formula, symmetry, case, method, remark, result, measured
Ag₂₄NiSb₇O₃₂, C2, -, DFT-r2SCAN, -, V/N 13.6 A^3/atom, -
Zn₃Ta₂O₈, C2/c, -, DFT-r2SCAN, -, shear modulus G 46 GPa; Young modulus 123 GPa, -
CaPd₂Cu₃, P6/mmm, (112̄1)-oriented surface, DFT-r2SCAN, -, vacuum work function 4.04 eV, -
Zn₂SnGeN₄, Pc, -, DFT-r2SCAN, -, crystal density 6.34 g/cm3; E_hull (compound itself excluded from the hull) 5 meV/atom; cohesive energy (E_coh) 3.86 eV/atom, -
SrPd3O6, Cmmm, -, "a search for hops corrected in HSE06 (with a learned potential, which alone relaxed some or all structures)", -, copper interstitial migration energy along the most favorable pathway (HSE06) 0.536 eV, -
NbSeS, P-3m1, -, r2SCAN+rVV10, -, heat of formation -1.12 eV/atom, -
Bi4Te3S3, R3m, -, HSE06 with spin-orbit coupling, -, computed E_gap 0.00 eV, "Bi2Te1.5S1.5 (alloy, R-3m): band gap = 0.2 eV (ARPES at 10-80 K)"
Ti₆Pd₇Al₁₆, Fm3̄m, (111)-oriented surface, DFT-r2SCAN, -, E_surf 1.58 J m⁻², -
Mg₃MoO₆, R3, -, DFT-HSE06, -, computed minimum direct band gap 4.00 eV; computed E_gap with SO coupling 3.80 eV, -
NiPt15Si8, I-4m2, -, DFT-r2SCAN, -, shear modulus G 71 GPa; Young modulus 193 GPa, -
Fe₃Ga₂, R3̄m, (011̄2)-oriented surface, DFT-r2SCAN, perhaps lowered by a distortion, E_surf 1.55 J m⁻², -
Ag₃Sn₄Se₈, C2/m, (111̄)-oriented surface, r2SCAN+rVV10, -, E_surf 0.47 J m⁻², -